## K₂Pt₂Ge (P3̄m1)
optB86b-vdW results
E_f: -0.26 eV/atom

## TiZn₈Si₇Sb₁₆(211) surface (I4̄)
r2SCAN results
remark: may be polar
γ_surf: 0.71 J m⁻²

## Ba₇W₁₆SbO₄₈ (P1)
r2SCAN+U results
crystal density: 7.06 g/cm3
energy above the lowest-energy combination of other phases: 102 meV atom⁻¹

## Ba2MgCu2 (R-3m), (0001) surface
r2SCAN results
γ_surf: 0.17 J m⁻²

## MgGeAs2 (I-42d), put: Ga, on: Ge, density: 19, kelvin: 700, level: hse06-edges
py-sc-fermi, on r2SCAN's energies with HSE06's band edges results
log₁₀(p/cm⁻³) at 700 K: 14.6
EF − EV at 700 K: 0.66 eV

## MgAu₇ (Fm3̄m)
r2SCAN+rVV10 results
atomic volume: 17.2 Å³ per atom

## In2SnTe (I-42d)
r2SCAN+rVV10 results
crystal density: 5.51 g/cm3
energy above the lowest-energy combination of other phases: 21 meV atom⁻¹
E_coh: 3.02 eV/atom

## tetragonal TlInSe2 (I4/mcm)
r2SCAN+rVV10 results
atomic volume: 27.9 Å³ per atom
experiment: volume = 27.77 Å³/atom (diffraction)

## Nb3Se2 (I4/mmm)
rev-vdW-DF2 results
net magnetization: 0.00 μB/atom

## NaLi₂PS₄ (I4̄2m)
r2SCAN results
Eb (hydrogenic donor): 160.3 meV
orbit radius of a donor electron in the hydrogenic model: 5.6 Å
total (electronic + ionic) dielectric constant ε0 for screening of a point charge: 8.6

## Hf₃B₄ (Immm)
r2SCAN+rVV10 results
bulk modulus B: 226 GPa

## Ag₅Au₃S₄ (P1)
r2SCAN results
bulk modulus B: 30 GPa

## Bi₂Al₂Te₅ (P3̄m1)
rev-vdW-DF2 results
net magnetization: 0.00 μB/atom

## Hf₃SiN₂ (P6₃/mmc)
r2SCAN results
modulus of elasticity in shear: 122 GPa
Young's modulus: 308 GPa

## Ti₈C₂N (C2/m), isolated Cd solute atom
r2SCAN results
E_sol(Cd): 2.00 eV
solution energy of Cd at the solubility limit: 2.34 eV
ΔV_rel(Cd): 2.7 Å3

## NbCrAl (Amm2)
LDA results
bulk modulus B: 198 GPa

## ZrNb₅C₅ (C2/m)
PBEsol results
bulk modulus B: 267 GPa

## ordered InAs₀.₇₅P₀.₂₅ (Pmm2), Coᵢ center
r2SCAN+rVV10 results
remark: may include the filling of a band
binding energy of a single interstitial Co atom: -2.40 eV

## Cs3CdTe3 (C2/m)
PBEsol results
atomic volume: 43.1 Å³ per atom

## orthorhombic YTiO₃(100) surface
PET-MAD, on structures that it relaxed and DFT didn't results
remark: on (100)
dissociative adsorption barrier of gas-phase H₂ (MLIP, on MLIP-relaxed structures): 0.00 eV

## Eu₂AuPb (P4/mmm)
r2SCAN results
crystal density: 10.26 g/cm3
energy above the lowest-energy combination of other phases: 4 meV atom⁻¹
E_coh: 3.44 eV/atom
density of states at the Fermi level: 0.63 per eV per atom

## Ba2PdO4 (I4/mmm)
HSE06 results
computed bandgap energy: 0.00 eV

## Hf₂ReB₂ (P4/mbm)
r2SCAN results
bulk modulus B: 242 GPa

## CsRu₂As₂(001) surface (I4/mmm)
r2SCAN results
γ_surf: 0.34 J m⁻²